Formula & Space group & measured & Functional & Mean atomic volume [Å^3/atom] \\
\hline
cubic VRh$_3$ & Pm-3m, No. 221 & volume = 13.55 Å³/atom (diffraction) & DFT-r2SCAN & 13.4 \\